First-principles data

r2SCAN meta-GGA run on SrZrSeO₆ (P312), constrained to the SrZrTeO₆ lattice finished: calculated band gap E_g = 2.22 eV
DFT (PBEsol) run on Ag₂Cr₂O₇ (C2/m) finished: calculated band gap E_g = 0.75 eV
TASK run on CdZnSSe (P63mc), +2% biaxial strain in the (10-10) plane, other dimensions held finished: calculated band gap E_g = 2.48 eV; vs measured: Cd0.5Zn0.5S0.5Se0.5 (wurtzite, P63mc): band gap 2.45 eV (film, 300 K, optical transmission)
HSE06 hybrid DFT run on B6P3AsSb2 (P3m1) finished: calculated band gap E_g = 0.82 eV
HSE06 hybrid DFT run on MgVF₆ (P4/mmm), ordering with P4/mmm symmetry, 33% of pairs unlike (remark: doubtful) finished: calculated band gap E_g = 0.29 eV
r2SCAN-L run on Ca₂AlO₄ (I4/mmm) finished: calculated band gap E_g = 0.00 eV
r2SCAN+D3(BJ) run on W₂Re₂S₇Te (Pm) finished: calculated band gap E_g = 0.00 eV
vdW-DF3-opt2 run on Rh₂AuGe (Fm3̄m), constrained to the Rh₂CuGe lattice finished: calculated band gap E_g = 0.00 eV
HSE06 hybrid DFT run on perovskite KNiF3 (Pm-3m), +1.5% biaxial strain in the (001) plane finished: calculated band gap E_g = 6.19 eV; vs measured: unstrained KNiF3 (cubic perovskite, Pm-3m): band gap 6.2 eV (approximate value)
HSE06 hybrid DFT run on La₄In₅S₁₃ (Pbam) finished: calculated band gap E_g = 0.00 eV
HSE06 hybrid DFT run on NiAgIn₄ (P4/mmm) finished: calculated band gap E_g = 0.00 eV
OFR2 run on SrLa₂Se₂F₄ (I4/mmm) finished: calculated band gap E_g = 1.59 eV
HSE06 hybrid DFT run on Cu₅Au₅Sn₂ (P2), at 7.5 gigapascals finished: calculated band gap E_g = 0.00 eV
B1WC run on Li₂HgSnS₂Se₂ (Fmm2) finished: calculated band gap E_g = 1.96 eV
AM05 run on CrGaB₂O₆ (R3̄), up-up-down magnetic order finished: calculated band gap E_g = 1.98 eV
HSE06 hybrid DFT run on La₄VP₂Se (P2/m) (remark: not the ground state) finished: calculated band gap E_g = 0.00 eV